formula, symmetry, system, measured, theory, result
rutile NbO2, -, -, -, r²SCAN, contrast of the reflectance between polarisations at 633 nm 75 points; mean ε2 of the transitions between bands from 800 to 2500 nm 2.1; mean absorption of a small sphere in water from 700 to 1350 nm 14.3 μm² per μm³; mean absorption of a small sphere in water from 400 to 700 nm 24.3 μm² per μm³
CsHg2AlTe4, "P3121, trigonal", temperature: 300, -, r²SCAN, lattice thermal conductivity along c at 300 K by the Boltzmann equation in r2SCAN 0.18 W/(m K)
Ti3SnO8, "P2/m, monoclinic", -, -, B3LYP, net magnetic moment 0.0 μB/atom
Be2TeSe, "P-4m2, tetragonal", -, -, r²SCAN, lattice thermal conductivity in its best direction at 300 K by the Boltzmann equation in r2SCAN 48.22 W/(m K); rise in the lattice thermal conductivity in r2SCAN at 300 K with one isotope of each element 44.0 %
TlIO3, "R3m, rhombohedral", -, -, r²SCAN, net magnetic moment 0.0 μB/atom
KLuO2, R-3m, temperature: 300, -, r²SCAN, lattice thermal conductivity in its best direction at 300 K by the Boltzmann equation in r2SCAN 13.10 W/(m K); mean lattice thermal conductivity with one isotope of each element at 300 K by the Boltzmann equation in r2SCAN 10.20 W/(m K); share of the heat-carrying phonons' scattering that is by four-phonon collisions at 300 K by the Boltzmann equation in r2SCAN 8.3 %; free path beyond which half of the heat is carried at 300 K by the Boltzmann equation in r2SCAN 35.4 nm; lattice thermal conductivity along a at 300 K by the Boltzmann equation in r2SCAN 13.10 W/(m K); lattice thermal conductivity along b at 300 K by the Boltzmann equation in r2SCAN 13.10 W/(m K)
ZnGa, "I41md, tetragonal", -, -, r²SCAN, shear modulus 17 GPa; Young's modulus 48 GPa
KTl2La3Se6, P-3m1, -, -, r²SCAN, formation energy -1.8 eV/atom
Tl2Sb2O(PO4)2, "P-1, triclinic", (110) facet, -, r²SCAN, ionization energy 5.7 eV
SrMg5P4, "P-3m1, trigonal", -, -, r²SCAN, density 2.61 g/cm³; energy above competing phases 26 meV/atom; cohesive energy 3.36 eV/atom
AgSbTe4, "Cmcm, orthorhombic", -, -, rev-vdW-DF2, formation energy 0.0 eV/atom
RbBrCl2, "P63/mmc, hexagonal", -, -, HSE06+D3, net magnetic moment 0.0 μB/atom
DyZrHg2, "Fm-3m, cubic", -, -, r²SCAN, formation energy -0.4 eV/atom
Mn3CoB4, "Cmc21, orthorhombic", -, -, PBEsol, phonon-limited resistivity at 300 K along the best direction 107.85 μΩ cm; mean spin polarisation of a current that phonons alone scatter 37 %; size of the mean spin polarisation of a current that phonons alone scatter 37 %; largest spin polarisation along any direction of a current that phonons alone scatter 53 %
α-PbO2-type GeO2, "Pbcn, orthorhombic", -, GeO2 (P42/mnm): volume = 9.26 Å³/atom (diffraction), r²SCAN, volume 9 Å³/atom
RbKNi4Co2O12, "C2/m, monoclinic", -, -, r2SCAN+U, volume 13 Å³/atom
LiAl3N2O2F12, "R-3m, rhombohedral", -, -, HSE06, calculated band gap 4.6 eV
Li3Be3As2P, Cmme, -, -, r²SCAN, volume 14 Å³/atom
ZnN2O2F4, "C2/m, monoclinic", -, -, HSE06, calculated least direct gap 3.03 eV
α-Zr, P63/mmc, -, density = 6.51 g/cm³, r2SCAN+D4, density 6.47 g/cm³; energy above competing phases 13 meV/atom; states at Fermi level 0.76 per eV per atom
Ir4ZnAl3, "Im-3m, cubic", spin-orbit: if heavy, -, "the Boltzmann equation for a metal (on r2SCAN's electron-phonon coupling, with PBEsol's spin-orbit correction)", "phonon-limited resistivity at 300 K in r2SCAN, with any correction for spin-orbit coupling 2.82 μΩ cm; phonon-limited resistivity at 300 K along the best direction in r2SCAN, with any correction for spin-orbit coupling 2.82 μΩ cm; ratio of the highest to the lowest resistivity by direction in r2SCAN, with any correction for spin-orbit coupling 1.00; mean free path of electrons at 300 K in r2SCAN, with any correction for spin-orbit coupling 64.7 nm; Drude lifetime of the electrons at 300 K 60.6 fs; resistivity at 300 K of a square wire 8 nm wide in r2SCAN, with any correction for spin-orbit coupling 24.7 μΩ cm"
HBO2, "P1, triclinic", -, -, "a learned potential, harmonic, on a structure that the potential relaxed and DFT didn't", "lowest optical phonon at Γ (negative if imaginary) by a learned potential 171 cm⁻¹; highest phonon at Γ without the LO shift by a learned potential 3486 cm⁻¹; lowest phonon among the waves that double the cell (negative if imaginary) by a learned potential 93 cm⁻¹; most imaginary phonon (negative, or 0 if there is none) by a learned potential 0 cm⁻¹; top of the phonon spectrum by a learned potential 3549 cm⁻¹; mean phonon frequency by a learned potential 952 cm⁻¹"
MoRe2N2, "R-3m, rhombohedral", -, -, vdW-DF-cx, density 15.34 g/cm³; energy above competing phases 35 meV/atom; states at Fermi level 0.35 per eV per atom
Sc4As4S3, P-3m1, -, -, r²SCAN, formation energy -1.5 eV/atom